{"formula": "BaGdFe4O7", "sg": "I-4", "xc": "r2SCAN meta-GGA", "magnetic moment [Bohr magnetons per atom]": 1.85}
{"formula": "CrGaB2O6", "sg": "R-3", "case": "+2.25% axial strain in the [0001] direction", "xc": "HSE06 hybrid DFT", "magnetic moment [Bohr magnetons per atom]": 0.30}
{"formula": "SrReF6", "sg": "R-3m", "xc": "DFT (PBEsol)", "magnetic moment [Bohr magnetons per atom]": 0.38}
{"formula": "Fe2AlB2 MAB phase", "case": "+5.4% [100]/[001] shear strain", "experiment": "unstrained Fe2AlB2 (Cmmm): saturation moment per atom 0.48 μB (2 K, saturation magnetisation)", "xc": "r2SCAN meta-GGA", "magnetic moment [Bohr magnetons per atom]": 0.60}
{"formula": "Eu2CN2O2", "sg": "P-3m1", "xc": "HSE06 hybrid DFT", "magnetic moment [Bohr magnetons per atom]": 1.71}
{"formula": "La2CoN3", "sg": "Immm", "xc": "DFT (PBEsol)", "magnetic moment [Bohr magnetons per atom]": 0.32}
{"formula": "FeInPb", "sg": "Ima2", "xc": "r2SCAN meta-GGA", "magnetic moment [Bohr magnetons per atom]": 0.84}
{"formula": "FePd2Au", "sg": "P4/mmm", "case": "120° spin-spiral state", "xc": "DFT-LDA", "magnetic moment [Bohr magnetons per atom]": 0.00}
{"formula": "Tl2NiSnTe4", "sg": "I-42m", "xc": "r2SCAN meta-GGA", "magnetic moment [Bohr magnetons per atom]": 0.00}
{"formula": "NiAgIr6", "sg": "P4/mmm", "case": "at the lattice parameters of PtAgIr6", "xc": "DFT (PBEsol)", "magnetic moment [Bohr magnetons per atom]": 0.31}
{"formula": "Cr2AgS4", "sg": "Fd-3m", "case": "up-up-down-down antiferromagnetic order", "xc": "r2SCAN meta-GGA", "magnetic moment [Bohr magnetons per atom]": 0.00}
{"formula": "LiGaMn2O6", "sg": "R3", "case": "spins ferromagnetic", "xc": "SCAN", "magnetic moment [Bohr magnetons per atom]": 0.60}
{"formula": "KNiGaF6", "sg": "P312", "case": "moments aligned in the same direction", "xc": "DFT (PBEsol)", "magnetic moment [Bohr magnetons per atom]": 0.22}
{"formula": "H6VO3F3", "sg": "R3m", "xc": "LDA+U", "magnetic moment [Bohr magnetons per atom]": 0.15}
{"formula": "MnPt2Al", "sg": "Cmmm", "xc": "PBEsol+SOC", "remark": "not the ground state", "magnetic moment [Bohr magnetons per atom]": 1.01}
{"formula": "MoMn2Ga", "sg": "Fm-3m", "xc": "HSE06 hybrid DFT", "remark": "doubtful", "magnetic moment [Bohr magnetons per atom]": 1.45}